Benchmark for Rb2GeO3 (P21/c)

Volume: calculated: DFT (r2SCAN) 20.01 Å³/atom | lab: 19.72 Å³/atom (diffraction)